First-principles data

DFT (r2SCAN) gives Zr₄Bi₄BaCs₆O₁₈ (P2/m, no. 10) a V/N of 20.2 Å³ per atom.
DFT (r2SCAN) predicts that Ba₂SbBr (10-17) (R-3m, no. 166) has a surface energy σ of 0.32 J/m2.
r²SCAN+U gives NaNd₃CuHfS₄O₂₈Te₄ (P1, no. 1) (remark: 4f levels left out) a theoretical energy gap of 2.63 eV.
DFT (r2SCAN) gives Ni₃Zr₃Sb₄ (I-43d, no. 220) a ρ_calc of 8.28 g cm⁻³, a decomposition energy (negative if stable) of 16 meV/atom and an atomisation energy per atom of 4.84 eV atom⁻¹.
r²SCAN+rVV10 gives Ga₄La₃K (Pmmn, no. 59) a ρ_calc of 4.89 g cm⁻³, a decomposition energy (negative if stable) of 49 meV/atom, an atomisation energy per atom of 3.82 eV atom⁻¹ and a density of states at the Fermi energy of 0.56 per eV per atom.
r²SCAN+rVV10 gives K12Cd5BeTe11 (P1) an E_f of -0.95 eV atom⁻¹.
DFT (r2SCAN) gives In₂Ni₂₁P₆ (Fm-3m, no. 225) a total magnetic moment per atom of 0.00 Bohr magnetons per atom.
hybrid DFT (HSE06) gives Cu₂YLaO₂Se₂ (P4mm, no. 99) a theoretical energy gap of 2.36 eV.
DFT (r2SCAN) predicts that Pt₂₄Ni₇La (Pm-3m, no. 221) has an E_f of -0.14 eV atom⁻¹.
r²SCAN+rVV10 gives ZnCd₂MgTe₄ (I-4, no. 82) an E_f of -0.64 eV atom⁻¹.
hybrid DFT (HSE06) gives calcium bromide (CaBr₂) (Pa-3, no. 205) a theoretical minimum direct band gap of 5.60 eV.
r²SCAN+rVV10 gives Ge₂AsTe₃ (013) (Immm, no. 71) (remark: perhaps lowered by a distortion) a surface energy σ of 0.28 J/m2.
r²SCAN+U gives V₂SrAs₂O₈ (P4bm, no. 100) a ρ_calc of 4.39 g cm⁻³ and a decomposition energy (negative if stable) of 71 meV/atom.
DFT (r2SCAN) predicts that WCu₃AsSe₃ (R3m, no. 160) has a bulk modulus B0 of 42 GPa.
DFT (r2SCAN) gives Mg₂Ag₂SrLi₄Na₃Te₈ (C2, no. 5) a ρ_calc of 4.35 g cm⁻³, a decomposition energy (negative if stable) of 28 meV/atom, an atomisation energy per atom of 2.97 eV atom⁻¹ and a density of states at the Fermi energy of 0.39 per eV per atom.
r²SCAN+rVV10 predicts that NbSc₂Ba₅O₉Br₂ (P4mm, no. 99) has a total magnetic moment per atom of 0.00 Bohr magnetons per atom.
DFT (r2SCAN) predicts that barium orthotitanate (Ba₂TiO₄) (Fmm2, no. 42) has an E_f of -3.27 eV atom⁻¹. Experimentally, Ba2TiO4 (P21/c) has a formation enthalpy of -2243 kJ/mol.
DFT (r2SCAN) predicts that C (Fd-3m) has a shear modulus of 548 GPa and a Young's modulus of 1171 GPa. Experiment gives C (Fd-3m) a shear modulus of 535.7 GPa (295 K, Voigt-Reuss-Hill average of measured elastic constants) and a Young's modulus of 1000 GPa (diamond, 298 K).
r²SCAN+U predicts that TiMnSr₄O₈ (Cmmm, no. 65) has an E_f of -3.07 eV atom⁻¹.
DFT (r2SCAN) gives ZnCd₁₅Se₁₆S₁₆ (R3, no. 146) a ρ_calc of 5.36 g cm⁻³, a decomposition energy (negative if stable) of 87 meV/atom and an atomisation energy per atom of 2.65 eV atom⁻¹.
DFT (r2SCAN) gives Sn₂Zr₃C₂ (0001) (R-3m, no. 166) a r2SCAN molecular adsorption energy of H₂O of -0.20 eV.
DFT (r2SCAN) gives Pt₂GeAsSe₂ (P2₁, no. 4) a theoretical energy gap of 0.00 eV.
DFT (r2SCAN) predicts that Zn₁₂Sr (210) (Fm-3c, no. 226) has a workfunction of 4.01 eV.
DFT (r2SCAN) gives AlNb₃Si₂Sb₃ (Pmmn, no. 59) an E_f of -0.43 eV atom⁻¹.